Computed values

formula & symmetry & system & theory & remark & result & experimental value \\
\hline
CuKS₃Th & Cmcm, No. 63 & V_{Th}⁰, 36-atom cell & PBEsol & - & calculated largest energy gap near the Fermi level 1.830 eV; calculated energy separation between the highest filled and lowest empty states 0.000 eV & undoped CuKS3Th (Cmcm): band gap 2.95 eV (optical measurement) \\
CaY2ZrAs4 & P2/m & La substituting for Ca, 1 in 4 & HSE06 & - & energy of substitution -1.05 eV & - \\
Pt5Zn3 & Cmmm & - & r2SCAN & - & lattice parameter a 7.377 Å; unit cell dimension b 7.930 Å; unit cell dimension c 3.970 Å & - \\
LaPdGaAl2 & Imm2 & (010) surface, 8.7 Å film & HSE06 & - & electron work function 3.92 eV & - \\
C₅Ta₂VW₂ & I4/mmm, No. 139 & - & PBEsol & - & enthalpy of formation -0.31 eV per atom & - \\
C₂Hf₄N₃Nb & I4mm, No. 107 & V_{Nb}⁰, 50-atom cell & MS-B86bl & - & DOS near EF (about ±0.4 eV) 0.242 states/eV per atom & - \\
AlRh₂Ta & I4/mmm, No. 139 & - & SevenNet-l3i5 (machine-learned potential) & - & G_VRH 76.95 GPa; VRH-averaged elastic modulus E 206.5 GPa; C11 286.8 GPa; C12 188.8 GPa; C13 167.8 GPa; C33 340.4 GPa & - \\
(112̄0) Ag₂Al₂Co surface & R3m, No. 160 & 4.2 Å film & r2SCAN & - & nearest-neighbor distance averaged over all atoms 2.568 Å; geometric slab thickness excluding atomic radii 2.981 Å; minimum interatomic distance 2.200 Å & - \\
InNa₃Sb₂ & P2₁/c, No. 14 & Ge_{Sb} (site 3 of 4), 1 in 16 & LDA & doubtful & calculated largest energy gap near the Fermi level 0.228 eV & - \\
Co₃Cu & - & thin (112̄0)-oriented layer, about 7 Å thick ({110} on the underlying cubic axes), with Ag for the outermost Cu & HSE06 & - & DOS near EF (about ±0.2 eV) 0.231 states/eV per atom; spin polarization near the Fermi level 17.75 %; maximum atom-resolved spin moment 2.215 μB & - \\
AlAsGa₅N₅ & Cm, No. 8 & O_{N} (site 3 of 5), 1 in 15 & HSE06 & - & DOS near EF (about ±0.4 eV) 0.060 states/eV per atom & - \\
SnPb2Ge2Si & Cm & - & TASK & - & DOS near EF (about ±0.4 eV) 0.123 states/eV per atom & - \\
(1 1 0) BaCuScTe₃ surface & P2₁/m, No. 11 & 7.6 Å film & HISS+SOC & - & EA 2.72 eV & - \\
Al₃AsGa₃N₅ & P3m1, No. 156 & Fᵢ⁰, 48-atom cell & r2SCAN & - & displacement d_max of the most displaced host atom 0.118 Å & - \\
O₈SnZn₆ & Fm3̄m, No. 225 & - & PBEsol & - & CBM effective mass 0.20 m_0 & - \\
Li₄S₅SeSi₂ & Cm, No. 8 & - & PBEsol & - & average distance between each S atom and its closest neighbour 2.104 Å; average distance between each Se atom and its closest neighbour 2.323 Å & - \\